When ZnIn2Se4 (space group R3m, rhombohedral) is calculated with HSE06+D3(BJ), the calculated minimum vertical band gap is 0.736 eV. Experiment gives ZnIn2Se4 (alloy, I-42m) a smallest direct gap of 1.82 eV. When Al7As4Sb3 (space group R3) is calculated with hybrid DFT (HSE06), the calculated minimum vertical band gap is 2.388 eV and the hole effective mass (harmonic mean over directions) is 0.238 m_0. When Au2CdGeS4 (space group Pmn21) is calculated with TPSSh, the calculated minimum vertical band gap is 2.130 eV. When C10Cl8 (space group P21/c, monoclinic) is calculated with SG4, the calculated minimum vertical band gap is 2.236 eV. We ran PBEsol+D3 on δ-GaSe (space group P63mc, hexagonal) (+3% shear, axes [1-100] and [11-20]) and found that its calculated minimum vertical band gap is 0.863 eV. Measurements on GaSe (P63mc) find a band gap of 2.3 eV (film, 3 layers, 77 K, scanning tunnelling spectroscopy). We ran PBE0 on ScSiNO2 (space group Imma, orthorhombic) (with the lattice vectors of LuSiNO2) and found that its calculated minimum vertical band gap is 3.458 eV. When Al3B3N3SbP2 (space group P31m, trigonal) is calculated with hybrid DFT (HSE06), the calculated minimum vertical band gap is 1.329 eV and the median energy of optical excitations is 6.738 eV. We ran HSE12s on PbMgSe2 (space group Pmmn) and found that its calculated minimum vertical band gap is 1.928 eV. We ran DFT (LDA) on HgCd4S3Se2 (space group Imm2) and found that its calculated minimum vertical band gap is 0.390 eV. When BaSrAl4O8 (space group P-31m) is calculated with DD-r²SCANH, the calculated minimum vertical band gap is 7.961 eV. When BeNa2GeO4 (space group I-4, tetragonal) is calculated with hybrid DFT (HSE06), the calculated minimum vertical band gap is 5.834 eV and the hole effective mass (harmonic mean over directions) is 1.925 m_0. When ScTaO4 (space group P21, monoclinic) is calculated with DFT (LDA), the calculated minimum vertical band gap is 3.114 eV. When Zr4PdPtNi2Si4 (space group Pm) is calculated with DFT-PBEsol, the calculated minimum vertical band gap is 0.801 eV. We ran hybrid DFT (HSE06) on Pb4SnS3Se2 (space group I4/mmm, tetragonal) (uniaxial strain ∥ [110]: +2%, transverse dimensions constant) and found that its calculated minimum vertical band gap is 0.561 eV, its elastic strain energy is 3.995 meV atom⁻¹ and its uniaxial stress (+ tensile, − compressive) is 2.308 GPa. We ran hybrid DFT (HSE06) on Na2ZrSeO6 (space group R-3, rhombohedral) ((0001) in-plane biaxial strain of +2%, no out-of-plane cell relaxation) and found that its calculated minimum vertical band gap is 3.503 eV and its direction-averaged in-plane stress σip (positive for tension) is 7.013 GPa. When TiBr2Cl (space group Amm2, orthorhombic) (with the lattice vectors of ZrBr2Cl) is calculated with HSE06+D3, the calculated minimum vertical band gap is 1.837 eV. We ran r²SCAN+D3(BJ) on AlB5N5As (space group P-6m2, hexagonal) (remark: doubtful: two programs disagree under rev-vdW-DF2) and found that its calculated minimum vertical band gap is 0.482 eV. When SbGa3Se6 (space group P21/m, monoclinic) (with the lattice vectors of SbAs3Se6) is calculated with GW (G0W0@HSE06), the calculated minimum vertical band gap is 1.746 eV. When GeH2Br2 (space group C2/m, monoclinic) (with the lattice vectors of GeH2Cl2) is calculated with DFT (LDA) (remark: doubtful: it relaxed to a cell whose proportions differ from the given one's by over 8%), the calculated minimum vertical band gap is 2.128 eV. When NaS (space group Cmce) (+2.25% shear strain between [100] and [010]) is calculated with vdW-DF-cx, the calculated minimum vertical band gap is 1.962 eV. When chalcopyrite AgGaTe2 is calculated with hybrid DFT (HSE06), the calculated minimum vertical band gap is 1.188 eV and the hole effective mass (harmonic mean over directions) is 0.211 m_0. Experiment gives AgGaTe2 (I-42d) a band gap of 1.32 eV (chalcopyrite, direct). When ordered Mg0.4Hg0.2Zn0.4Te (space group I-4m2, tetragonal) is calculated with HSEsol, the calculated minimum vertical band gap is 1.710 eV. We ran HSE06+D3 on LaZnGeI (space group R-3m, rhombohedral) (+1.2% equibiaxial strain in (0001)) and found that its calculated minimum vertical band gap is 1.400 eV, its elastic strain energy is 2.516 meV atom⁻¹ and its direction-averaged in-plane stress σip (positive for tension) is 1.173 GPa. When C5H5ClIAs (space group P21/m, monoclinic) is calculated with HSE06+D3(BJ), the calculated minimum vertical band gap is 3.256 eV.